First-principles data

According to PBE0@PBE, ordered WSe1.75Te0.25 [P3m1] (+1.5% biaxial strain in the (0001) plane) has a calculated smallest direct gap of 2.233 eV.

According to HSE06@PBE, Hf2LaKO6 [P4/mmm] has a calculated smallest direct gap of 5.466 eV.

According to PBEsol+U, SnTi2Pb3O9 [P4/mmm] (at 6 GPa) has a calculated smallest direct gap of 2.046 eV.

At the HSE06@PBE level, ordered Mg0.5Hg0.5S [R3m] (-0.8% uniaxial strain along [11-20]) shows a calculated smallest direct gap of 1.761 eV.

At the LDA level, a sheet of cadmium chloride (+1% uniaxial strain in its plane, at right angles to a shortest lattice vector) shows a calculated smallest direct gap of 3.837 eV.

According to PBEsol, a sheet of ordered MoS0.5Se1.5 (+0.75% biaxial strain in its plane) has a calculated smallest direct gap of 1.538 eV.

According to PBE+D3(BJ), BiSbSe2Te [C2/m] has a calculated smallest direct gap of 0.255 eV. In the lab, BiSbSe2Te (tetradymite solid solution, R-3m) shows a band gap of 0.3 eV (77 K, scanning tunneling spectroscopy).

According to PBE0@PBE, Zn5MgO6 [R3] (+2% biaxial strain in the (0001) plane) has a calculated smallest direct gap of 3.669 eV.

At the HSE06@PBE level, Zn6SeS2Te3 [P31m] shows a calculated smallest direct gap of 1.189 eV.

According to r2SCAN+rVV10, BiCl [C2/m] has a calculated smallest direct gap of 0.797 eV.

At the PBE0@PBE level, ordered Ga1.5Al0.5O3 [R3] (+2% biaxial strain in the (0001) plane, other dimensions held) shows a calculated smallest direct gap of 4.957 eV. In the lab, Ga1.5Al0.5O3 (alloy, monoclinic beta, C2/m) shows a band gap of 5.15 eV (film, XPS energy loss onset).

According to WC, zirconium germanate [P-42_1m] has a calculated smallest direct gap of 2.515 eV.

At the HSE06@PBE level, alpha-silicon nitride (+2% biaxial strain in the (0001) plane, other dimensions held) shows a calculated smallest direct gap of 5.819 eV. When unstrained Si3N4 (P31c) is measured, the optical gap is 5.6 eV (powder, diffuse reflectance edge).

According to HSEsol, zinc-blende AlP [F-43m] has a calculated smallest direct gap of 4.121 eV. When it is measured, the smallest direct gap is 3.62 eV (experimental value from Madelung's handbook).

At the HSE03 level, HgMg2S2Se [P3m1] (on the lattice of Cd2HgS2Se) shows a calculated smallest direct gap of 1.272 eV.

At the HSE06@PBE level, ordered Mg0.5Zn0.5O [P4/mmm] (+1.5% uniaxial strain along [110]) shows a calculated smallest direct gap of 4.459 eV. In experiments on Mg0.5Zn0.5O (alloy, P63mc), the band gap is 4.5 eV (film).

According to GLLB-SC, B-tantalum pentoxide has a calculated smallest direct gap of 5.790 eV. Experimentally, Ta2O5 (Amm2) has a band gap of 4.0 eV (powder, diffuse reflectance).

According to HSE06@PBE, niobium pentoxide [Pmmn] (+2% uniaxial strain along [001]) has a calculated smallest direct gap of 5.054 eV. As measured, unstrained Nb2O5 (orthorhombic, Pbam) has a band gap of 3.5 eV.

According to PBEsol, ordered Sn0.2Si0.8C [P3m1] (+1.5% biaxial strain in the (0001) plane) has a calculated smallest direct gap of 2.369 eV.

According to HSE06@PBE, hexagonal La2O2S [P-3m1] (+2.4% uniaxial strain along [0001], other dimensions held) has a calculated smallest direct gap of 4.674 eV.

According to PBEsol, ordered In0.5Al0.5N [P3m1] (+1.5% uniaxial strain along [0001]) has a calculated smallest direct gap of 0.805 eV. Measurements on In0.5Al0.5N (alloy, wurtzite, P63mc) find an optical gap of 2.56 eV (film, sputtered on sapphire, degenerate n-type 10^20-10^21 cm-3, Burstein-Moss shifted).

At the HSE06@PBE level, a sheet of SnZrS4 shows a calculated smallest direct gap of 1.888 eV.

According to HSE03, AlB7N8 [Pmm2] has a calculated smallest direct gap of 3.942 eV.

At the SCAN level, a sheet of TiHf2S5Se (on the lattice of Hf2ZrS5Se) shows a calculated smallest direct gap of 0.810 eV.